| crystal | symmetry | measured | theory | remark | computed energy band gap [eV] |
|---|---|---|---|---|---|
| CaCu2SnSe4 | I-4, tetragonal | - | HSE06 hybrid DFT | - | 1.0 |
| MgHfO3 | R3c | - | HSE06 hybrid DFT | - | 7.0 |
| TlDySe2 | R-3m, rhombohedral | - | r²SCANh | 4f levels left out | 2.0 |
| black P | - | band gap = 0.33 eV (black phosphorus (orthorhombic), 4.4 K, scanning tunneling spectroscopy) | HSE06 hybrid DFT | - | 0.4 |
| Cu2InAlTe4 | I-4 | - | r2SCAN meta-GGA | - | 0.9 |
| Sr3Ga2As4 | C2/c, monoclinic | - | HSE06 hybrid DFT | - | 1.4 |
| Ag2CdSiSeS3 | Pmn21, orthorhombic | - | an optimally tuned hybrid with spin-orbit coupling | - | 2.4 |
| MgHgZn2Se4 | I-4, tetragonal | - | r²SCAN+rVV10 | - | 1.4 |
| Ga2Se5 | C2/m, monoclinic | - | HSE06 hybrid DFT | - | 1.9 |
| Ba2PtSn6 | Amm2, orthorhombic | - | r²SCAN+rVV10 | - | 0.0 |
| zinc-blende InSb | F-43m, cubic | band gap = 0.17 eV (ZnS type, 298 K) | DFT (PBEsol) | - | 0.0 |
| ZnZrN2 | Pna21, orthorhombic | - | HSE06 hybrid DFT | - | 3.7 |
| Lu16Zr15SnO56 | Cm, monoclinic | - | r2SCAN meta-GGA | - | 4.5 |
| Sb2TeS2 | Pnma, orthorhombic | - | HSE06 hybrid DFT | - | 1.8 |
| Sr3Al2O6 | P1, triclinic | Sr3Al2O6 (Pa-3): band gap = 6.3 eV | an optimally tuned hybrid with spin-orbit coupling | - | 6.8 |
| K6CdO4 | P63mc, hexagonal | - | DD-RSH-CAM with spin-orbit coupling | - | 4.8 |
| SrRh4As3 | Pnma, orthorhombic | - | r2SCAN meta-GGA | - | 0.0 |
| Cs5Hg19 | I4/m, tetragonal | - | r²SCAN+rVV10 | - | 0.0 |
| HfS3 | P21/m, monoclinic | band gap = 2.45 eV (monoclinic P2_1/m, single crystal, UV-VIS absorption) | HSE06+D3 | - | 1.9 |
| La7RhTi8Sb8O48 | P312, trigonal | - | r²SCANh | - | 2.9 |
| MgSiSbP | I212121, orthorhombic | - | DD-r²SCANH with spin-orbit coupling | - | 1.4 |
| chalcopyrite CuInTe2 | - | band gap = 0.95 eV | r²SCANh | - | 1.0 |
| cubic Lu2O3 | - | band gap = 5.5 eV (optical edge) | HSE06 hybrid DFT | - | 5.4 |
| CdGa4As4S | R3m, rhombohedral | - | HSE06+D3 | - | 1.5 |